According to PBE, Tb2PtNi6Sn4 in #166 has a formation energy from the elements of -0.3 eV/atom.
At the PET-OMat-S (machine-learned potential) level, ordered Zr0.5Ti0.5O2 in #12 (ε_biax = -0.75% in the (010) plane) (remark: without LO-TO splitting) shows a top zone-centre optical mode of 839 cm-1. When unstrained Zr0.5Ti0.5O2 (alloy, Pbcn) is measured, the highest zone-centre phonon is 799 cm⁻¹ (Raman spectroscopy).
According to PET-MAD-S 1.6 (machine-learned potential), In2GaP3 in #119 has a formation energy from the elements of -0.4 eV/atom.
At the PET-OMAD-S (machine-learned potential) level, Li2PbSbBi in #99 (remark: without LO-TO splitting) shows a top zone-centre optical mode of 357 cm-1.
At the GFN1-xTB (tight binding) level, InGa2N3 in #156 (ε_biax = -1% in the (0001) plane) shows an average volume per atom of 14 Å^3/atom.
At the HSE06@PBE level, ordered In0.5Ga0.5N in #156 (+2.4% [0001] uniaxial strain) shows a calculated direct band gap of 1.157 eV. In experiments on In0.5Ga0.5N (alloy, wurtzite, P63mc), the band gap is 1.75 eV (film, 295 K, optical absorption).
At the PBEsol level, L12 Fe3Ni (under biaxial strain of -3.6% in the (111) plane, other dimensions fixed) (remark: doubtful) shows a ⟨vF⟩ of 2.400 10⁵ m/s and a strain energy per atom of 44.63 meV/atom.
According to PBE+D3, Li2N2S3O3 in #5 (+1% [100] uniaxial strain) has an electron effective mass of 1.28 m0.
At the PET-MAD-S 1.6+D3(BJ) (machine-learned potential) level, Sc2YAl2N5 in #12 shows an average volume per atom of 11 Å^3/atom.
At the PBEsol level, fcc Rh (remark: doubtful) shows a G_VRH of 175.1 GPa, a Young's modulus (Voigt–Reuss–Hill average) of 439.1 GPa, a Poisson's ratio from the Hill-averaged bulk and shear moduli of 0.254, a longitudinal acoustic velocity (polycrystalline average) of 6.484 km s⁻¹, a transverse acoustic velocity vT in polycrystalline form of 3.724 km s⁻¹ and an elastic Debye temperature θD of 516.7 K. As measured, Rh (Fm-3m) has a shear modulus of 154.2 GPa (single crystal, Voigt average of elastic constants measured at room temperature), a Young's modulus of 380 GPa (fcc, 298 K, annealed), a Poisson's ratio of 0.27, a longitudinal speed of sound of 6.194 km/s (298 K), a transverse speed of sound of 3470 m/s and a Debye temperature of 512 K (compiled low-temperature limit).
According to r2SCAN, CoNiAl2 in #225 has a net magnetization of 0.3 μ_B/atom.
According to r2SCAN, Zr2TaNb2N5 in Imm2 (+2% uniaxial strain along [100]) has an average volume per atom of 11 Å^3/atom.